{"compound": "Rb2AuAgTe2", "space_group": "C2/m", "method": "r²SCAN", "density [g/cm³]": 4.908, "mean distance to the nearest neighbour [Å]": 2.993, "lattice constant a [Å]": 16.49, "lattice constant b [Å]": 5.326, "lattice constant c [Å]": 5.635, "β of the conventional cell [°]": 91.43}
{"compound": "EuSc2O4I", "space_group": "P4/mmm", "method": "LDA+U", "largest spin moment on one atom [μB]": 5.955}
{"compound": "TiTe2", "space_group": "P6_3mc", "method": "LDA", "remark": "without LO-TO splitting", "highest zone-center phonon [cm⁻¹]": 288}
{"compound": "CaIrRhO6", "space_group": "P312", "method": "HSE06", "density of states within about 0.2 eV of the Fermi level [states/eV per atom]": 0.216, "spin polarisation near the Fermi level [%]": -100, "largest spin moment on one atom [μB]": 1.193}
{"compound": "MgAg2SiTe4", "space_group": "I-42m", "method": "r²SCAN", "electron effective mass [electron masses]": 0.15}
{"compound": "Ag2CdGeSe2S2", "space_group": "C2", "method": "r²SCAN", "volume [Å³ per atom]": 24.6}
{"compound": "InPO4", "space_group": "I-4", "expt.": "InPO4 (Cmcm): volume 11.75 Å³/atom (diffraction)", "method": "HSE06", "volume [Å³ per atom]": 18.1}
{"compound": "Li3N", "space_group": "Pm-3m", "system": "-1% uniaxial strain along [001]", "expt.": "unstrained Li3N (P6/mmm): volume 11.36 Å³/atom (diffraction)", "method": "PBEsol", "volume [Å³ per atom]": 14.2}
{"compound": "WRh7", "space_group": "Fm-3m", "method": "rev-vdW-DF2", "volume [Å³ per atom]": 13.9}
{"compound": "Li2BaTiO4", "space_group": "I-42m", "system": "+0.75% [001] uniaxial strain", "method": "r²SCAN", "static dielectric constant": 11.1}
{"compound": "SrNiMn2", "space_group": "R3m", "method": "r²SCAN", "remark": "not the ground state; without LO-TO splitting", "highest zone-center phonon [cm⁻¹]": 248}
{"compound": "BiTaO4", "space_group": "I41/a", "expt.": "BiTaO4 (Pnna): volume 13.72 Å³/atom (diffraction)", "method": "PBEsol", "volume [Å³ per atom]": 13.2}
{"compound": "HfIn3N4", "space_group": "Pm-3m", "system": "ε_biax = +1.6% in the (110) plane, all other strains zero", "method": "MACE-MPA-0 (machine-learned potential)", "remark": "without LO-TO splitting", "highest zone-center phonon [cm⁻¹]": 384}
{"compound": "ordered In0.2Ga0.8P0.6As0.4", "space_group": "Imm2", "method": "r2SCAN+D4", "calculated band gap [eV]": 1.47}
{"compound": "ZrTaRu2", "space_group": "P4/mmm", "method": "HSE06", "formation energy [eV per atom]": -0.66}
{"compound": "LuCuO2", "space_group": "P6_3/mmc", "method": "TM", "calculated band gap [eV]": 2.33}
{"compound": "TiPd5", "space_group": "Cmmm", "method": "HSE06", "lowest optical phonon at the zone centre (negative if imaginary) [cm⁻¹]": 115.7}
{"compound": "BaGa", "space_group": "R-3m", "system": "+3% [11-20] uniaxial strain, lateral dimensions fixed", "method": "r²SCAN", "mean distance to the nearest neighbour [Å]": 3.027, "shortest distance from Ba to its first shell of neighbours [Å]": 3.488, "longest distance from Ba to its first shell of neighbours [Å]": 3.537}
{"compound": "ordered NbS1.75Se0.25", "space_group": "Cm", "method": "HSE06+D3(BJ)", "density of states within about 0.4 eV of the Fermi level [states/eV per atom]": 0.441}
{"compound": "ordered In0.4Ga0.4Al0.2P", "space_group": "Imm2", "method": "r²SCAN", "hole mass (harmonic mean over directions) [m_e]": 0.252, "highest zone-centre vibration of the computed cell [cm⁻¹]": 428.2, "energy of mixing from Ga4AlP5 and In4AlP5 in the Imm2 structure [meV/atom]": 10.83}
{"compound": "Ru2CoAl4", "space_group": "R-3m", "system": "-2% [11-20] uniaxial strain", "method": "r2SCAN+SOC", "density of states within about 0.2 eV of the Fermi level [states/eV per atom]": 0.492}
{"compound": "MgCd2S2Se", "space_group": "Imm2", "system": "pressurized to 1 GPa", "method": "PBEsol", "lowest optical phonon at the zone centre (negative if imaginary) [cm⁻¹]": 46.84}
{"compound": "ordered CdS0.25Se0.5Te0.25", "space_group": "I-4", "method": "r²SCAN", "remark": "doubtful", "static dielectric constant": 10.2}
{"compound": "MgScNO", "space_group": "P4/mmm", "system": "pressurized to 6 GPa", "method": "r2SCANh", "calculated smallest direct gap [eV]": 1.922}